Formula & Space group & Theory & Result & expt. \\
\hline
Na₃GeTaSi₃O₁₂ & Ia-3, no. 206 & r²SCAN & bulk modulus B0 142 GPa & - \\
MgBe₂Te₃ & Cmc2₁, no. 36 & HSE06 & calculated band gap 3.2 eV & - \\
thortveitite (Sc₂Si₂O₇) & C2/m, no. 12 & r²SCAN+rVV10 & shear modulus 78 GPa; Young's modulus of elasticity 204 GPa & Young's modulus 229 GPa (beta (type C), ceramic, 300 K, nanoindentation) \\
ScAsTe & Pnma, no. 62 & r²SCAN & bulk modulus B0 74 GPa & - \\